DFT-r2SCAN gives Cd$_{2}$Ba$_{2}$Se$_{3}$SO$_{16}$ [P1] an average volume per atom of 14.4 A^3/atom. DFT-PBEsol predicts that ZnTa2O6 [C2/m] has an average volume per atom of 12.2 A^3/atom. As measured, ZnTa2O6 (Pbcn) has a volume of 11.32 Å³/atom (diffraction). DFT-PBEsol predicts that BaY2S3 [C2/m] has an average volume per atom of 23.2 A^3/atom. DFT-PBEsol predicts that MgSrO$_{2}$ [P3$_{1}$21] has an average volume per atom of 15.2 A^3/atom. r²SCAN+SOC gives Sn$_{2}$Al$_{2}$Ba [P4/nmm] an average volume per atom of 27.6 A^3/atom. DFT-PBEsol predicts that BAl$_{3}$N$_{2}$As$_{2}$ [Cm] has an average volume per atom of 13.9 A^3/atom. DFT-PBEsol predicts that ZnCd$_{5}$S$_{4}$TeSe [Pm] has an average volume per atom of 25.8 A^3/atom. DFT-PBEsol gives Sn$_{4}$ZnRh$_{2}$ [R$\bar{3}$m] an average volume per atom of 20.5 A^3/atom. r²SCAN+SOC gives ZnSiSbAs [I2$_{1}$2$_{1}$2$_{1}$] an average volume per atom of 24.4 A^3/atom. DFT-PBEsol gives YCaC$_{4}$ [P4/nmm] an average volume per atom of 14.2 A^3/atom. r²SCAN+D3(BJ) predicts that Cu2Sb2S5 [C2/m] has an average volume per atom of 21.5 A^3/atom. PET-MAD-S 1.6 (machine-learned potential) predicts that Sr$_{2}$PoS [P4/mmm] has an average volume per atom of 33.8 A^3/atom.